Calculated properties

Task: estimate the HSEsol result for shirokshinite (K₀.₅Na₀.₅MgSi₂O₅F).
Answer: calculated band-gap energy 7.2 eV

Task: estimate the DSH result for monoclinic Ca₃Tl₃Se₂SCl₃ (Cm).
Answer: calculated band-gap energy 3.9 eV

Q: What does r²SCAN give for tetragonal YScIn₂N₄ (P4mm) (-1% biaxial strain in the (001) plane)?
A: The calculated band-gap energy is 1.0 eV.

Q: What does r2SCANh give for Sr3Al2As3P (C2) (+1.2% uniaxial strain along [100])?
A: The calculated band-gap energy is 2.0 eV.

Q: What does PBEsol give for orthorhombic HfZr₂Ti₃Nb₃Pd₃ (Cmm2)?
A: The calculated band-gap energy is 0.0 eV.

Q: What does revTPSS give for Rb2Li2OBr2 (I4/mmm)?
A: The calculated band-gap energy is 2.2 eV.

In the lab, TeO3 (R-3c) shows an optical gap of 3.1 eV (at an unstated temperature, by diffuse reflectance).
Q: What does r²SCAN give for orthorhombic TeO₃ (Pnma)?
A: The calculated band-gap energy is 1.9 eV.

Q: What does HSE06+D3(BJ) give for monoclinic ordered Al₀.₂₅In₀.₇₅Te₂ (C2/m) (on the lattice of AlIn3Se8)?
A: The calculated band-gap energy is 0.0 eV.